Computed values

PET-MAD-S 1.6 (machine-learned potential) predicts that CaCO3 (Pnma) has a volume of 12.5 Å³ per atom. As measured, CaCO3 (Pnma) has a volume of 11.35 Å³/atom (diffraction).
DFT (PBE) gives PdSi (palladium monosilicide) (P213, cubic) a volume of 14.6 Å³ per atom. Experimentally, PdSi (Pnma) has a volume of 14.65 Å³/atom (diffraction).
PET-OMAD-S (machine-learned potential) gives In3NPAs (Cm, monoclinic) (uniaxial [001] strain of -0.8%) a volume of 22.4 Å³ per atom.
DFT (PBEsol) gives YScP2 (P4/mmm) a volume of 20.2 Å³ per atom.
DFT (PBE) predicts that CdSnSSe (P4/mmm, tetragonal) (under 4 GPa) has a volume of 22.7 Å³ per atom.
MACE-MPA-0 (machine-learned potential) predicts that ordered Mg1.5Zn1.5Al2N4 (C2, monoclinic) (uniaxial [010] strain of +1.5%) has a volume of 11.5 Å³ per atom.
DFT (PBE) predicts that TaNbO5 (Cmcm, orthorhombic) has a volume of 19.2 Å³ per atom.
DFT (PBE) gives Zr3MnFe8 (R3m, rhombohedral) a volume of 13.9 Å³ per atom.
PET-OMat-S (machine-learned potential) gives ordered Mg0.25Zn0.75S0.75Se0.25 (P3m1, trigonal) a volume of 21.8 Å³ per atom.
PET-OMAD-S (machine-learned potential) predicts that ordered Ba0.5Sr0.5Hf0.5Ti0.5O3 (Pmmm, orthorhombic) (under biaxial strain of +1% in the (100) plane) has a volume of 13.3 Å³ per atom.
PET-OMat-S (machine-learned potential) predicts that SrTiO3 (strontium titanium oxide) (P4mm, tetragonal) has a volume of 12.3 Å³ per atom. Experiment gives SrTiO3 (Pm-3m) a volume of 11.85 Å³/atom (diffraction).
MACE-MPA-0+D3(BJ) (machine-learned potential) predicts that Rb3Ge3Br2ClI6 (Cm, monoclinic) (under biaxial strain of +1.5% in the (001) plane) has a volume of 39.6 Å³ per atom.
DFT (PBEsol) gives CuTlSe2 (I-42d, tetragonal) (under biaxial strain of -1.5% in the (110) plane) a volume of 24.8 Å³ per atom. When unstrained CuTlSe2 (I-42d) is measured, the volume is 24.81 Å³/atom (diffraction).
DFT (PBEsol) gives RhPt (P4/mmm, tetragonal) (under biaxial strain of +0.8% in the (110) plane) a volume of 14.3 Å³ per atom.
PW91 gives HgNb2 (P63/mmc, hexagonal) a volume of 19.0 Å³ per atom.
MACE-MPA-0 (machine-learned potential) predicts that MoGeSi (I4mm, tetragonal) (uniaxial [001] strain of -0.75%) has a volume of 14.4 Å³ per atom.
SevenNet-l3i5 (machine-learned potential) predicts that Ta5Al2C3 (R-3m) (at 4 GPa) has a volume of 13.6 Å³ per atom.
DFT (PBE) gives Cr3P (I-4, tetragonal) (under biaxial strain of +1% in the (001) plane) (remark: doubtful) a volume of 11.7 Å³ per atom.
MACE-MPA-0 (machine-learned potential) gives Zr4Co7Ge6 (Im-3m, cubic) a volume of 14.6 Å³ per atom.
MACE-MPA-0 (machine-learned potential) gives InGa2AlO6 (R3) (-0.5% biaxial strain in the (0001) plane) a volume of 10.3 Å³ per atom.
DFT (PBEsol) predicts that CoZnOS (P3m1, trigonal) has a volume of 14.6 Å³ per atom.
DFT (PBEsol) gives BaSrTi2O6 (P4/mmm) a volume of 12.1 Å³ per atom.
PET-OMat-S (machine-learned potential) gives ordered KTa0.5Nb0.5O3 (Pm, monoclinic) a volume of 13.4 Å³ per atom.
DFT (PBE) gives ordered MgSn0.5Ge0.5O3 (R3, rhombohedral) (under biaxial strain of +0.5% in the (0001) plane) a volume of 10.9 Å³ per atom.
SevenNet-l3i5 (machine-learned potential) predicts that CoNi2Si6 (P-3m1, trigonal) has a volume of 13.1 Å³ per atom.
SCAN gives wurtzite gallium(III) phosphide (P63mc, hexagonal) a volume of 20.2 Å³ per atom. In the lab, GaP (F-43m) shows a volume of 20.24 Å³/atom (diffraction).
DFT (PBEsol) predicts that SnGeSi (C2/m, monoclinic) (under biaxial strain of +1% in the (001) plane) has a volume of 25.6 Å³ per atom.
DFT (PBEsol) gives Sr2CuAsO6 (Fm-3m) a volume of 11.3 Å³ per atom.
RPBE gives C15 ZrV2 a volume of 17.0 Å³ per atom. In experiments on ZrV2 (Fd-3m), the volume is 17.23 Å³/atom (diffraction).
DFT-LDA gives ordered AgInS0.5Se1.5 (C2, monoclinic) a volume of 25.5 Å³ per atom.
PET-OMAD-S (machine-learned potential) predicts that As2Se (I41/amd, tetragonal) has a volume of 20.9 Å³ per atom.
DFT (PBEsol) predicts that ordered Hf0.25Zr0.75O2 (C2/m, monoclinic) (under 8 GPa) has a volume of 10.5 Å³ per atom.